Simulation summary

crystal & space group & system & experiment & theory & remark & theoretical lowest direct bandgap [eV] \\
\hline
HfSn2S2Se4 & P3m1 & - & - & rev-vdW-DF2 & - & 0.850 \\
NaInBr$_4$ & P3m1, trigonal & - & - & rev-vdW-DF2 & doubtful: the gap is so narrow that the bands may be crossed or inverted & 0.087 \\
Tl2LiInCl6 & P-3m1 & - & - & PBE0 & - & 5.688 \\
W3MoO8 & P-6m2 & - & - & PBE0@PBE & - & 2.661 \\
rock-salt YN & Fm-3m & - & smallest direct gap 1.45 eV (powder, optical absorption edge) & PBE & - & 0.527 \\
SnBi$_2$Te$_4$ & - & two-dimensional crystal & - & HSE06@PBE & - & 1.156 \\
CdS & P6$_3$mc, hexagonal & biaxial ε$_∥$ = +0.5%, (10$\bar{1}$0) plane & unstrained CdS (F-43m): band gap 2.5 eV & HSE06 & - & 2.069 \\
AgCuCl$_2$ & P3m1, trigonal & - & - & PBE0+D3(BJ)-ATM & - & 2.806 \\
ordered GeSe$_{0.25}$S$_{1.75}$ & - & two-dimensional crystal, keeping the Sn$_4$SeS$_7$ lattice & - & PBEsol & - & 0.901 \\
BiTaC$_2$ & P6$_3$mc, hexagonal & - & - & PBE & - & 1.481 \\
LaLuSi$_2$O$_7$ & C2, monoclinic & - & - & HSE06@PBE & - & 6.748 \\
PbLa2TiO6 & R-3 & - & - & PBE & - & 2.230 \\